Calculated properties

| crystal | space group | case | method | remark | result | measured |
|---|---|---|---|---|---|---|
| SnSi3C2Ge2 | Pmm2 | - | DFT (PBEsol) | - | a-axis length 3.778 Å; lattice parameter b 6.453 Å; c-axis length 5.346 Å; ρ 4.743 g cm⁻³; average distance from each atom to its closest neighbor 2.077 Å; smallest first-neighbour distance of carbon 1.902 Å | - |
| In3GaSe4 | P3m1, no. 156 | - | PBEsol+D3(BJ) | doubtful: the gap is so narrow that the bands may be inverted | me* 0.06 m_0 | - |
| Pb3STe2 | I4/mmm, no. 139 | -0.8% isotropic strain within the (001) plane | DFT (r2SCAN) | - | me* 0.20 m_0 | - |
| BO2N | - | atomically thin sheet | rev-vdW-DF2 | - | lowest optical phonon frequency at Γ (imaginary shown as negative) 200.5 cm-1 | - |
| Sc2GaAl2N5 | R3m, no. 160 | cell parameters taken from In2GaAl2N5 | DFT (PBEsol) | - | average distance from each atom to its closest neighbor 1.967 Å; average of the 4 shortest interatomic distances from the Sc site 2.076 Å | - |
| Hf3VO8 | Cmmm, no. 65 | - | PET-OMat-S (machine-learned potential) | - | lowest optical phonon frequency at Γ (imaginary shown as negative) -213.2 cm-1 | - |
| WPtS2Te2 | P-6m2, no. 187 | - | PBE+D3(BJ) | - | E_f 0.03 eV atom⁻¹ | - |
| InSbSe3 | R3m | - | hybrid DFT (HSE06) | - | calculated electronic band gap 0.55 eV | InSbSe3 (Pnma): band gap 0.92 eV (optical measurement) |
| TiVO4 | I-4m2 | - | DFT-LDA | doubtful: it includes the strain energy of another functional's geometry | E_f -2.97 eV atom⁻¹ | - |
| Sn3Si4C5Ge2 | Cm | - | PET-OMat-S (machine-learned potential) | - | lowest optical phonon frequency at Γ (imaginary shown as negative) -85.91 cm-1 | - |
| cubic TiC | - | at 8 GPa | DFT-LDA | - | DOS near EF (about ±0.2 eV) 0.143 states/eV per atom | - |
| InGaS2 | P-6m2, no. 187 | uniaxially strained by -3% along [0001] | PBE+D3 | - | volume 24.0 Å³ per atom | - |
| CdS | P63mc, no. 186 | cell parameters taken from CdSe | HSE06@PBE | - | calculated direct gap Eg,dir 1.611 eV | unstrained CdS (wurtzite, P63mc): band gap 2.42 eV (at Γ) |
| full-Heusler NbFe2Al | Fm-3m, no. 225 | +0.75% isotropic strain within the (001) plane | DFT (PBE) | - | volume 13.0 Å³ per atom | - |
| HfAlB4 | Pmmm | - | PET-OMat-S (machine-learned potential) | - | lowest optical phonon frequency at Γ (imaginary shown as negative) 134.2 cm-1 | - |
| HfSi5N8 | F-43m, no. 216 | - | GLLB-SC | - | hole effective mass (harmonic mean over directions) 1.490 m_0 | - |
| MoTe2 | - | atomically thin sheet, biaxial in-plane strain ε = -3% | DFT (PBE) | - | DOS near EF (about ±0.2 eV) 0.297 states/eV per atom; total energy per atom referenced to zero strain 24.47 meV per atom; average in-plane stress σ2D (+ tensile, − compressive) -3.822 N/m | - |
| GeSn5 | P3m1, no. 156 | uniaxially strained by -1.5% along [0001] | PET-OMAD-S (machine-learned potential) | - | volume 32.5 Å³ per atom | - |
| NaLiMn2Se4 | Pm, no. 6 | - | MACE-MPA-0 (machine-learned potential) | - | E_f -0.58 eV atom⁻¹ | - |
| WC-type NbN | - | -1.6% isotropic strain within the (0001) plane | DFT (PBE) | - | strain perpendicular to the (0001) plane 0.584 % | - |
| MgZnO2 | Cm, no. 8 | at 12 GPa | MACE-MPA-0 (machine-learned potential) | - | lowest optical phonon frequency at Γ (imaginary shown as negative) 102.6 cm-1 | - |
| W4MoN5 | Cm | -1% uniaxial strain along [100] | PET-MAD-S 1.6 (machine-learned potential) | - | volume 10.1 Å³ per atom | - |
| InGa3Al2P6 | P-4m2, no. 115 | - | GFN1-xTB (tight binding) | - | modulus of rigidity (Hill average) 35.17 GPa; E_VRH 90.65 GPa; elastic constant C11 122.2 GPa; elastic constant C12 36.42 GPa; elastic constant C13 55.68 GPa; elastic constant C33 103.7 GPa | - |
| WTe2 | - | atomically thin sheet, uniaxial ΔL/L0 = -1.6% along the in-plane direction orthogonal to a shortest lattice vector | HSE06@PBE | doubtful: the step to a band edge, which was taken from another method's bands, may not hold here | calculated electronic band gap 1.70 eV | - |